Computed values

Compound  Space group  System  Method  Result  measured
hexagonal KCdCO3F  P-6m2  -  B3LYP  calculated band gap E_g 3.8 eV  optical gap = 5.46 eV (powder, UV-vis diffuse reflectance)
rutile VO2  P42/mnm  -  DFT-PBEsol  near-Fermi-level density of states (DOS, window half-width ≈ 0.2 eV) 0.507 states/eV per atom; degree of spin polarisation around E_F 82.44 %; maximum local spin moment 1.013 Bohr magnetons  -
Ir3VO8  Cmmm  -  revTPSS  near-Fermi-level density of states (DOS, window half-width ≈ 0.4 eV) 0.460 states/eV per atom; degree of spin polarisation around E_F 16.06 %; maximum local spin moment 0.892 Bohr magnetons  -
rhombohedral Al2NP  R3m  -2.4% equibiaxial strain in (0001)  DFT-PBEsol  (0001) out-of-plane strain 1.356 %  -
cubic BaTiO3  Pm-3m  -  B3LYP  calculated minimum direct band gap 3.680 eV  band gap = 3.41 eV (thermal gap from high-temperature equilibrium conductivity (above 600 C), conductivity minimum vs PO2)
monoclinic HfO2  P21/c  -  DFT-PBEsol  static dielectric constant 18  static permittivity = 17 (monoclinic)
orthorhombic Cd2ZnS3  Imm2  -  DFT-r2SCAN  a-axis length 4.013 Å; unit-cell parameter b 12.12 Å; lattice parameter c 5.744 Å; calculated density 4.594 g/cc; average nearest-neighbor distance 2.406 Å  -
hexagonal Ti4ZnSnN2  P-6m2  -  DFT (LDA)  mean atomic volume 13 A^3/atom  -